* Al3TiN4 (space group Pmn21, No. 31): DFT-r2SCAN bulk modulus B_0 195 GPa
* ZrB (space group R-3m, No. 166): r2SCAN+rVV10 bulk modulus B_0 160 GPa
* Sr3NiCu2 (space group P-3m1): DFT-r2SCAN bulk modulus B_0 26 GPa
* Zr3GeO8 (space group I-42m, No. 121): DFT-r2SCAN bulk modulus B_0 219 GPa
* AgCdF3 (space group Pnma, No. 62): DFT-r2SCAN bulk modulus B_0 77 GPa
* NaCaSnSbO6 (space group R-3, No. 148): DFT-r2SCAN bulk modulus B_0 101 GPa
* V2WAu2C2 (space group P63/mmc, No. 194): DFT-r2SCAN bulk modulus B_0 208 GPa
* AlNbO3 (space group P-6m2, No. 187): DFT-r2SCAN bulk modulus B_0 248 GPa
* TiWO5 (space group C2): r2SCAN+U bulk modulus B_0 145 GPa
* SiTe2 (space group P63mc, No. 186): r2SCAN+D4 bulk modulus B_0 30 GPa
* BaZr2IrTe6 (space group C2/m): DFT-r2SCAN bulk modulus B_0 27 GPa
* triclinic CuWO4: r2SCAN+U bulk modulus B_0 119 GPa [lab value: bulk modulus = 139 GPa (triclinic cuproscheelite, high-pressure powder x-ray diffraction)]
* double perovskite Ba2MgTeO6: DFT-r2SCAN bulk modulus B_0 126 GPa
* CdAl3Sb3Se (space group R3m, No. 160): DFT-r2SCAN bulk modulus B_0 52 GPa
* Li4Ta3W4Re3N16 (space group Amm2, No. 38): DFT-PBEsol bulk modulus B_0 265 GPa
* RaSmCdPSe2 (space group Cmcm, No. 63): DFT-r2SCAN bulk modulus B_0 44 GPa
* MgRh3B (space group Pm-3m, No. 221): r2SCAN+rVV10 bulk modulus B_0 201 GPa
* Ti10Ga3PbSnC6 (space group P3m1): DFT-PBEsol bulk modulus B_0 141 GPa
* CuGa3Se5 (space group P1): r2SCAN+rVV10 bulk modulus B_0 49 GPa
* LiCdTeCl (space group I212121): r2SCAN+rVV10 bulk modulus B_0 24 GPa
* CaTaN2 (space group Pnma, No. 62): DFT-r2SCAN bulk modulus B_0 178 GPa
* RbBaHf6N9 (space group C2): DFT-r2SCAN bulk modulus B_0 143 GPa
* PoTeO4 (space group P21/c, No. 14): r2SCAN+rVV10 bulk modulus B_0 67 GPa
* RuSi (space group Pnma, No. 62): r2SCAN+rVV10 bulk modulus B_0 243 GPa